Simulation summary

## monoclinic Pt<sub>3</sub>SSe<sub>2</sub>Te<sub>3</sub> in Cm, Se<sub>Te</sub><sup>0</sup> (site 1 of 3), 27-atom cell
r2SCAN+rVV10 results
mean outward NN displacement Δr around the defect: -0.009 Å
maximum change in position of a host atom: 0.053 Å

## orthorhombic TiRh<sub>5</sub>(100) slab in Cmmm, 5.7 Å film
DFT-HSE06 results
computed bandgap: 0.00 eV

## cubic MgIrRhAl in F-43m
HSE12s results
electronic density of states near the Fermi level (within about 0.2 eV): 0.210 states/eV per atom
average v<sub>F</sub>: 11.51 10⁵ m/s

## monoclinic Cu<sub>3</sub>AsSSe<sub>3</sub> in Cm, Bi<sub>As</sub>, 1 in 4
DFT (LDA) results
remark: doubtful: it includes the strain energy of another functional's geometry
substitutional energy: 0.11 eV

## cubic TlMnCl<sub>3</sub>, Br<sub>Cl</sub>, 1 in 18
PBEsol+DMFT results
largest long-lived d-shell local moment in the paramagnetic state: 4.857 μ_B
highest instantaneous on-site magnetic moment of the d electrons: 4.871 μ_B

## tetragonal CaIn<sub>2</sub>Ga<sub>2</sub>(100) slab in I4/mmm, 9.1 Å film
DFT-r2SCAN results
γ<sub>surf</sub>: 0.56 J m⁻²

## hexagonal Zr<sub>5</sub>CuSb<sub>3</sub> in P6<sub>3</sub>/mcm, Hf<sub>Zr</sub> (8-fold site), 1 in 20
DFT-PBEsol results
electronic density of states near the Fermi level (within about 0.4 eV): 0.592 states/eV per atom

## orthorhombic FrAuSe in Cmcm
PET-MAD-S 1.6 (machine-learned potential) results
remark: doubtful: it relaxed to a cell whose proportions differ from the given one's by over 8%
G<sub>VRH</sub>: 8.33 GPa
VRH-averaged elastic modulus E: 20.23 GPa
Poisson's ratio (Hill): 0.215

## tetragonal TiTaRu<sub>6</sub> in P4/mmm, Ni<sub>Ru</sub> (next to 8 Ru and 4 Ti), 1 in 24
DFT-PBEsol results
electronic density of states near the Fermi level (within about 0.4 eV): 1.129 states/eV per atom

## GeSb2S4 in R3m, neutral S vacancy (site 1 of 4), 28-atom cell, from the pure elements
DFT-r2SCAN results
remark: doubtful: it includes the strain energy of another functional's geometry
formation energy E<sub>f</sub>: 1.55 eV

## monoclinic AgInSn<sub>3</sub>(001) slab in C2/m, 5.8 Å film
SevenNet-0 (machine-learned potential) results
γ<sub>surf</sub>: 0.32 J m⁻²

## tetragonal YPd<sub>2</sub>Si<sub>2</sub>(100) slab in I4/mmm, 6.1 Å film
MS-PBEl results
electronic density of states near the Fermi level (within about 0.2 eV): 0.611 states/eV per atom

## tetragonal TaMo<sub>8</sub>(110) slab in I4/mmm, 20.0 Å film
r2SCAN+SOC results
remark: doubtful: it includes the strain energy of another functional's geometry
γ<sub>surf</sub>: 3.06 J m⁻²

## tetragonal PtNi<sub>2</sub>Ga in I-4m2
PBEsol+DMFT results
largest long-lived d-shell local moment in the paramagnetic state: 0.300 μ_B
highest instantaneous on-site magnetic moment of the d electrons: 1.027 μ_B
quasiparticle mass enhancement: 1.797

## orthorhombic CuPdBiSe<sub>3</sub> in P2<sub>1</sub>2<sub>1</sub>2<sub>1</sub>
DFT-r2SCAN results
average volume per atom: 23.1 Å³/atom
lab value: volume = 22.66 Å³/atom (diffraction)

## monoclinic KFeAgF<sub>6</sub> in C2
B3LYP results
computed widest band gap in the vicinity of the Fermi level: 3.107 eV
computed energy gap between occupied and unoccupied states: 3.107 eV
maximum local spin moment: 4.148 μ_B

## orthorhombic FeCo<sub>5</sub>Al<sub>6</sub>(010) slab in Cmmm, 12.0 Å film
DFT (LDA) results
electronic density of states near the Fermi level (within about 0.2 eV): 0.733 states/eV per atom

## YSi3 in I4/mmm, Ti substituting for Y (17-fold site), 1 in 8
r2SCAN+SOC results
substitutional energy: 1.86 eV

## tetragonal Sr<sub>2</sub>TiO<sub>3</sub>F<sub>2</sub>(100) slab in P4/nmm, 5.6 Å film
r2SCAN+D3(BJ) results
IP: 5.67 eV

## monoclinic InGa<sub>7</sub>P<sub>6</sub>Sb<sub>2</sub> in Pm
DFT (LDA) results
computed widest band gap in the vicinity of the Fermi level: 0.260 eV
computed energy gap between occupied and unoccupied states: 0.260 eV

## Ca4BiTe2I in I4/mmm, (100) surface, 6.3 Å film
DFT-r2SCAN results
γ<sub>surf</sub>: 0.32 J m⁻²

## monoclinic LaY<sub>2</sub>Cu<sub>2</sub>Al<sub>7</sub> in C2/m, V<sub>Al</sub><sup>0</sup> (7-fold site), 36-atom cell
DFT-r2SCAN results
mean outward NN displacement Δr around the defect: -0.007 Å
maximum change in position of a host atom: 0.041 Å

## monoclinic Ba<sub>3</sub>Pd<sub>2</sub>Ge<sub>4</sub>(110) slab in C2/m, 4.0 Å film
DFT-PBEsol results
γ<sub>surf</sub>: 0.76 J m⁻²

## orthorhombic TiTaCo<sub>2</sub>Al<sub>4</sub> in Pmm2, V<sub>Ta</sub><sup>0</sup>, 32-atom cell, from the pure elements
DFT-r2SCAN results
formation energy E<sub>f</sub>: 1.38 eV

## Ir3CuZn4 in I4/mmm, (100) surface, 6.3 Å film
SG4 results
remark: doubtful: it includes the strain energy of another functional's geometry
γ<sub>surf</sub>: 1.98 J m⁻²

## hexagonal Co<sub>2</sub>PdNi(11-20) slab in P-6m2, 7.7 Å film
SevenNet-0 (machine-learned potential) results
γ<sub>surf</sub>: 1.82 J m⁻²

## La2RuNi3Si4 in P-4m2, neutral Si vacancy (site 1 of 3), 30-atom cell
HSE12s results
electronic density of states near the Fermi level (within about 0.4 eV): 0.370 states/eV per atom

## tetragonal Y<sub>5</sub>RhAu<sub>4</sub>(110) slab in P4/mmm, 7.5 Å film
HISS results
work function φ: 3.36 eV

## tetragonal Nb<sub>14</sub>WMn in P4/mmm, Mn<sub>Nb</sub><sup>0</sup> (site 4 of 5), 32-atom cell
DFT-r2SCAN results
electronic density of states near the Fermi level (within about 0.4 eV): 1.121 states/eV per atom

## tetragonal ADA (H<sub>6</sub>AsNO<sub>4</sub>), W<sub>As</sub>, 1 in 4
DFT-r2SCAN results
remark: doubtful: the cell's symmetry or starting geometry may have kept it from a lower structure
maximum local spin moment: 0.160 μ_B

## trigonal SrPb<sub>2</sub>Te<sub>3</sub>(11-20) slab in P-3m1, 4.6 Å film
DFT-r2SCAN results
IP: 5.04 eV

## orthorhombic CaZnO<sub>2</sub> in Pnma, V<sub>O</sub><sup>0</sup> (5-fold site), 32-atom cell
r2SCAN+D3(BJ)-ATM results
computed widest band gap in the vicinity of the Fermi level: 2.152 eV
computed energy gap between occupied and unoccupied states: 2.152 eV